DFT results

Q: What does PBE+D3 give for Sn3As5 [R3m] (pressure: 1 GPa) (remark: doubtful)?
A: The electronic DOS in a window of about ±0.2 eV centered on the Fermi energy is 0.295 states/eV per atom.

Task: estimate the DFT-PBE result for an atomically thin sheet of CoCr3S4Br4 (-1.2% uniaxial strain along the shortest lattice vector).
Answer: electron work function 5.6 eV

Q: What does PBE+D4 give for Al2GaAs3 [P3m1]?
A: The atomic volume is 23 Å3/atom.

In experiments on BN (hexagonal (h-BN), P63/mmc), the smallest direct gap is 6.4 eV (film, 300 K, photocurrent spectroscopy).
Q: What does DFT-PBE give for h-BN [P63/mmc] (at 1 GPa)?
A: The theoretical direct band gap is 3.429 eV.